* (10-12) Al3 Mn4 V2 surface (space group No. 164): r2SCAN meta-GGA work function φ 4.40 eV
* C3 Nb1 Ti5 (space group No. 12): r2SCAN meta-GGA E_f -0.67 eV atom⁻¹
* BiCo2O6 (space group P-31m): r2SCAN meta-GGA calculated bandgap 0.00 eV
* Ge1 Li2 Pb1 S4 (space group No. 121): r2SCAN meta-GGA shear modulus 20 GPa, Young's modulus 51 GPa
* Ti3Te2 (space group I4/mmm), (001) surface: r2SCAN meta-GGA work function φ 4.11 eV
* B6 Ta2 Zr1 (space group No. 191), plane: (0 0 1), along: 1 0 0: r2SCAN meta-GGA ideal shear strength on the (001) plane along the a axis 30.3 GPa, critical shear strain γ_c at peak stress 15 %
* Na2 Pb3 S4 (space group No. 15): r2SCAN+rVV10 magnetic moment 0.00 μ_B/atom
* Ta3 W2 (space group No. 139): r2SCAN meta-GGA average volume per atom 17.1 Å³ per atom
* TaRu3 (space group P-6m2): r2SCAN+DMFT at 600 K with a fixed double counting percentage of magnetic-ion-derived states at the poorer edge of the DMFT gap E_g, reported as 0 if E_g is zero or set by a wide band 0.00 %
* ordered Ga₀.₅Al₀.₅O (space group No. 166): HSE06 hybrid DFT calculated bandgap 0.00 eV
* (001) Cu4 Mo5 O17 surface (space group No. 2): r2SCAN meta-GGA E_surf 0.42 J/m2
* Ba3SrO4 (space group Amm2): diffusion Monte Carlo on cohesion (with LDA's fixed nodes, against r2SCAN) diffusion Monte Carlo correction to the cohesive energy -0.17 eV atom⁻¹
* ordered AgTe₀.₅S₁.₅ (space group No. 9): r2SCAN meta-GGA average volume per atom 23.7 Å³ per atom [observed: volume = 22.90 Å³/atom (diffraction)]
* Co3 Si1 (space group No. 194): DFT (PBEsol) mass per unit volume 8.42 g/cm3, formation energy with respect to competing phases 53 meV/atom, DOS at E_F 1.16 per eV per atom
* ScIr2O6 (space group P-31m): r2SCAN meta-GGA highest magnetic moment on any atom 0.62 Bohr magnetons, saturation magnetization 0.00 T, Fermi-level spin polarization magnitude 0.00 %, E(lowest non-FM order) − E(FM) -15 meV per magnetic atom
* C3 O1 Ti4 (space group No. 166): r2SCAN meta-GGA average volume per atom 10.1 Å³ per atom
* Cu1 Dy2 Rb1 Se4 (space group No. 63): HSE06 hybrid DFT (remark: 4f levels left out) calculated bandgap 1.73 eV
* Br2 O4 Sr3 Te1 (space group No. 38): HSE06 hybrid DFT calculated bandgap 4.59 eV
* XA-type Fe₂CoSi: r2SCAN+DMFT at 600 K with a fixed double counting percentage of magnetic-ion-derived states at the poorer edge of the DMFT gap E_g, reported as 0 if E_g is zero or set by a wide band 0.00 %, DMFT average long-lived local moment per Fe atom 1.50 Bohr magnetons
* FeCo6 (space group R-3): r2SCAN meta-GGA calculated bandgap 0.00 eV
* L21 Ni₂TaGa: r2SCAN meta-GGA mass per unit volume 11.77 g/cm3, formation energy with respect to competing phases 37 meV/atom, cohesive energy E_c 5.39 eV atom⁻¹, DOS at E_F 0.48 per eV per atom
* anti-K2NiF4-type Ba₄Sb₂O: r2SCAN meta-GGA mass per unit volume 5.26 g/cm3, formation energy with respect to competing phases -56 meV/atom, cohesive energy E_c 4.08 eV atom⁻¹
* (20-21) Ti₂InN MAX phase surface: r2SCAN meta-GGA E_surf 1.63 J/m2
* Cu6FeO8 (space group Fm-3m): r2SCAN+U+rVV10 mass per unit volume 5.09 g/cm3, formation energy with respect to competing phases 100 meV/atom, DOS at E_F 0.01 per eV per atom